Computed values

At the DFT-PBEsol level, Mg4LaAg (P4/mmm) shows an enthalpy of formation of -0.12 eV atom⁻¹.
At the DFT-PBEsol level, SrTi2C2 (I4/mmm) shows a compression modulus of 72 GPa.
At the optB86b-vdW level, gallium niobate (F-43m) shows an average volume per atom of 25.3 A^3/atom. Measurements on GaNbO4 (C2) find a volume of 12.59 Å³/atom (diffraction).
At the DFT-r2SCAN level, Ti6O (P-31m) (+1% biaxial strain in the (11-20) plane) shows a density of electronic states g(E) within roughly 0.2 eV on either side of the Fermi level of 0.718 states/eV per atom, an energy relative to the unstrained structure of 2.399 meV atom⁻¹ and an average of the two in-plane principal stresses (tension taken as positive) of 2.362 GPa.
According to r2SCAN+SOC, TiNb2CN2 (I4mm) has a density of electronic states g(E) within roughly 0.2 eV on either side of the Fermi level of 0.365 states/eV per atom.
At the PBEsol0 level, Cs2KAt3 (P-3m1) shows a computed E_gap of 4.49 eV.
According to DFT-r2SCAN, Cu2SiSTeSe (P21) has an enthalpy of formation of -0.30 eV atom⁻¹.
According to DFT-HSE06, NiGe3Se2Te2 (Cm) has a computed E_gap of 0.00 eV.